DFT-PBEsol predicts that the point defect Ge_Si (6-fold site) in C2 Mo1 Si1 Ti2 (No. 156) (site fraction 1/8) has a density of states within about 0.4 eV of the Fermi energy of 0.403 states/eV per atom. hybrid DFT (HSE06) gives a neutral B vacancy in ScNb2B6 (P-31m) (54-atom cell) a density of states within about 0.4 eV of the Fermi energy of 0.164 states/eV per atom. DFT-PBEsol predicts that the point defect Se_Te in Sc5 Si2 Te1 (No. 69) (site fraction 1/4) has a density of states within about 0.4 eV of the Fermi energy of 1.256 states/eV per atom. DFT-PBEsol predicts that Co4 Fe2 Mn1 Pd2 (No. 156) has a density of states within about 0.4 eV of the Fermi energy of 1.299 states/eV per atom, a spin polarisation in the vicinity of the Fermi level of -31.51 % and a largest single-site spin moment (m_max) of 2.655 μ_B. DFT (r2SCAN) predicts that the point defect Ga_Cu in Al2 Cu1 Ni1 Pt2 Ti2 (No. 115) (site fraction 1/4) has a density of states within about 0.4 eV of the Fermi energy of 0.545 states/eV per atom. MVS gives Al1 Cu1 Pt2 (No. 47) a density of states within about 0.4 eV of the Fermi energy of 0.229 states/eV per atom. DFT-PBEsol gives the point defect C_B in B2 Pd13 (No. 2) (site fraction 1/4) a density of states within about 0.4 eV of the Fermi energy of 0.980 states/eV per atom. DFT-PBEsol gives AuCu4In (F-43m) a density of states within about 0.4 eV of the Fermi energy of 0.340 states/eV per atom. hybrid DFT (HSE06) gives the point defect Mn_Rh^{×} (next to 6 Ga and 2 Mn) in Ga2 Mn1 Rh3 (No. 164) (36 atoms/cell) a density of states within about 0.4 eV of the Fermi energy of 0.168 states/eV per atom, a spin polarisation in the vicinity of the Fermi level of 3.78 %, a total spin moment ms of the cell of 32.14 μ_B and a largest single-site spin moment (m_max) of 4.217 μ_B. DFT-PBEsol gives NbRh3 (Pm-3m) a density of states within about 0.4 eV of the Fermi energy of 0.617 states/eV per atom. DFT (r2SCAN) gives the point defect Nb_Ta in Ge1 Ta1 Y1 (No. 139) (site fraction 1/10) a density of states within about 0.4 eV of the Fermi energy of 0.813 states/eV per atom. When Ni3Fe (Pm-3m) is measured, the ordered moment is 2.75 μB (for Fe, neutron diffraction). mBEEF predicts that L12 Ni3Fe (No. 221) has a density of states within about 0.4 eV of the Fermi energy of 0.649 states/eV per atom, a spin polarisation in the vicinity of the Fermi level of -62.39 % and a largest single-site spin moment (m_max) of 3.169 μ_B. HSE06+D3(BJ) gives the point defect Ca_Bi (site 2 of 2) in Bi3 Se4 (No. 166) (site fraction 1/12) a density of states within about 0.4 eV of the Fermi energy of 0.270 states/eV per atom. HSE06+D3(BJ) gives the point defect Sc_Ti (site 2 of 2) in Hf2 S1 Se7 Ti2 (No. 156) (Sc doping level: 25%) (remark: doubtful: the average over energy may be far from the value at the Fermi level itself, and can even change the other way) a density of states within about 0.4 eV of the Fermi energy of 0.114 states/eV per atom. hybrid DFT (HSE06) gives a neutral Bi vacancy in In3BiTe4 (I4/mmm) (32-atom cell) a density of states within about 0.4 eV of the Fermi energy of 0.424 states/eV per atom. DFT (r2SCAN) gives a neutral Mg-on-Zn antisite in MgLaZn2In (I-4m2) (25-atom cell) a density of states within about 0.4 eV of the Fermi energy of 0.510 states/eV per atom. hybrid DFT (HSE06) predicts that Au7 Ge6 Pd1 Sn2 Sr4 (No. 121) has a density of states within about 0.4 eV of the Fermi energy of 0.364 states/eV per atom. vdW-DF2 predicts that Ag3 Sb1 Sn1 (No. 11) has a density of states within about 0.4 eV of the Fermi energy of 0.454 states/eV per atom. DFT (r2SCAN) predicts that the point defect Pt_Rh^{×} (4-fold site) in Ca2 Pt1 Rh3 Sn4 (No. 115) (30 atoms/cell) has a density of states within about 0.4 eV of the Fermi energy of 0.549 states/eV per atom. TM predicts that the point defect Bi_Pt in fluorite-type PtAl2 (site fraction 1/16) has a density of states within about 0.4 eV of the Fermi energy of 0.365 states/eV per atom. DFT (r2SCAN) predicts that Ag4 Pt4 Sc1 Y3 (No. 8) has a density of states within about 0.4 eV of the Fermi energy of 0.456 states/eV per atom and an energy of mixing ΔE_mix (reference states: YPtAg and ScPtAg, both in space group Cmcm) of 10.20 meV atom⁻¹. AM05 predicts that Al4 Pt4 Sr3 (No. 121) has a density of states within about 0.4 eV of the Fermi energy of 0.441 states/eV per atom. DFT (LDA) gives the point defect Ge_Ga in Ga2 Mg1 Sr1 Zn1 (No. 119) (site fraction 1/10) a density of states within about 0.4 eV of the Fermi energy of 0.377 states/eV per atom. DFT-PBEsol gives Nb substituting for Ge in A15 Mo3Ge (Pm-3n) (1 in 8) a density of states within about 0.4 eV of the Fermi energy of 0.564 states/eV per atom. hybrid DFT (HSE06) predicts that the point defect Rh_Au in Au1 Nb3 (No. 223) (site fraction 1/8) has a density of states within about 0.4 eV of the Fermi energy of 0.934 states/eV per atom. mBEEF predicts that the point defect Al_Ta in B2 Ta1 (No. 164) (site fraction 1/18) has a density of states within about 0.4 eV of the Fermi energy of 0.307 states/eV per atom. In the lab, Ge6 Mn6 Sc1 (P6/mmm) shows an ordered moment of 1.94 μB (for Mn, 300 K, neutron powder diffraction). DFT-PBEsol predicts that Ge6 Mn6 Sc1 (No. 191) has a density of states within about 0.4 eV of the Fermi energy of 0.589 states/eV per atom, a spin polarisation in the vicinity of the Fermi level of 12.99 % and a largest single-site spin moment (m_max) of 1.960 μ_B. DFT (r2SCAN) predicts that a neutral La vacancy (10-fold site) in La8Ge5Bi (I-4) (28-atom cell) (remark: doubtful: the average over energy may be far from the value at the Fermi level itself, and can even change the other way) has a density of states within about 0.4 eV of the Fermi energy of 0.495 states/eV per atom. DFT-PBEsol gives Na substituting for Sr in SrZrPI (R3m) (1 in 7) (remark: doubtful: the average over energy may be far from the value at the Fermi level itself, and can even change the other way) a density of states within about 0.4 eV of the Fermi energy of 0.539 states/eV per atom. MS1 predicts that Hf1 Pd9 Sn2 (No. 123) has a density of states within about 0.4 eV of the Fermi energy of 0.306 states/eV per atom. r2SCAN+D3(BJ) gives Ag1 As4 Cu7 Sr2 (No. 6) (middle dopant pair) a density of states within about 0.4 eV of the Fermi energy of 0.214 states/eV per atom and a binding energy Eb of the defect pair (negative for attraction) of -0.063 eV. rev-vdW-DF2 predicts that IrCo (R3m) (remark: not the ground state) has a density of states within about 0.4 eV of the Fermi energy of 1.295 states/eV per atom, a spin polarisation in the vicinity of the Fermi level of -16.34 % and a largest single-site spin moment (m_max) of 1.596 μ_B.